First-principles data

hexagonal Co₃FeNi₃ (P6₃/m, hexagonal)
functional: DFT (r2SCAN)
total magnetic moment per atom: 1.45 Bohr magnetons per atom

V2Co4PtGeSi4 (I4mm), at 7.5 GPa
functional: SOGGA
total magnetic moment per atom: 0.18 Bohr magnetons per atom

cubic Fe₄GaSc (F4̄3m, cubic), moments aligned in the same direction
functional: PBEsol+SOC
total magnetic moment per atom: 1.02 Bohr magnetons per atom

orthorhombic AlCu₂Fe₄Hf₄In₃Rh₂ (Fmm2, orthorhombic)
functional: HSE12s
remark: not the ground state
total magnetic moment per atom: 0.69 Bohr magnetons per atom

orthorhombic CrIr₅Sc₆ (Immm, orthorhombic)
functional: DFT (LDA)
total magnetic moment per atom: 0.24 Bohr magnetons per atom

rhombohedral Al₂Co₄CrFe (R3̄m, rhombohedral)
functional: DFT (r2SCAN)
total magnetic moment per atom: 1.01 Bohr magnetons per atom

tetragonal BiMnO₄ (I4₁/amd, tetragonal), collinear uudd ordering
functional: r2SCAN0
total magnetic moment per atom: 0.00 Bohr magnetons per atom

tetragonal Au₇Mn (I4/mmm, tetragonal)
functional: hybrid DFT (HSE06)
total magnetic moment per atom: 0.00 Bohr magnetons per atom

hexagonal Ge₂Mn₃Sn (P6/mmm, hexagonal)
functional: WC
total magnetic moment per atom: 0.94 Bohr magnetons per atom

hexagonal Fe₅Si (P6̄2m, hexagonal), under biaxial strain of +1% in the (0001) plane, other dimensions fixed
functional: OFR2
total magnetic moment per atom: 1.11 Bohr magnetons per atom

L10 CoPt (P4/mmm, tetragonal), moments aligned in the same direction
functional: DFT (LDA)
total magnetic moment per atom: 1.04 Bohr magnetons per atom
lab value: CoPt (P4/mmm): net moment = 1.2 μB/atom

rhombohedral FeIr₄ (R3̄m, rhombohedral)
functional: DFT (r2SCAN)
remark: doubtful: two programs disagree under PBEsol
total magnetic moment per atom: 0.63 Bohr magnetons per atom

rhombohedral Al₃NiS₆ (R3̄, rhombohedral)
functional: DFT-PBEsol
total magnetic moment per atom: 0.09 Bohr magnetons per atom

trigonal BeMnSeTe (P3m1, trigonal)
functional: DFT (LDA)
total magnetic moment per atom: 1.21 Bohr magnetons per atom

monoclinic CrRh₂Te₄ (C2/m, monoclinic)
functional: BLYP
total magnetic moment per atom: 0.47 Bohr magnetons per atom

cubic CuNi (Pm3̄m, cubic)
functional: SCAN+rVV10
total magnetic moment per atom: 0.12 Bohr magnetons per atom

trigonal Hf₄S₈Te₂V (P3m1, trigonal)
functional: hybrid DFT (HSE06)
total magnetic moment per atom: 0.11 Bohr magnetons per atom

GdLuO3 (P63/mmc), on the lattice of GdScO3
functional: mTASK
total magnetic moment per atom: 1.40 Bohr magnetons per atom

rhombohedral Al₂EuPt (R3m, rhombohedral)
functional: HSE12s
total magnetic moment per atom: 1.92 Bohr magnetons per atom

cubic AuCr₂Se₄ (Fd3̄m, cubic), noncollinear tetrahedral spin configuration
functional: DFT (LDA)
total magnetic moment per atom: 0.00 Bohr magnetons per atom

rhombohedral Cl₂F₆Os (R3̄, rhombohedral)
functional: DFT (LDA)
total magnetic moment per atom: 0.22 Bohr magnetons per atom

tetragonal Au₂CoNb (P4/mmm, tetragonal)
functional: DFT (LDA)
total magnetic moment per atom: 0.29 Bohr magnetons per atom

cubic CaFe₃O₄ (Pm3̄m, cubic), 120° spin structure
functional: DFT (r2SCAN)
total magnetic moment per atom: 0.00 Bohr magnetons per atom

monoclinic NbS₆SnV (Cm, monoclinic)
functional: HSE06+D3(BJ)
total magnetic moment per atom: 0.22 Bohr magnetons per atom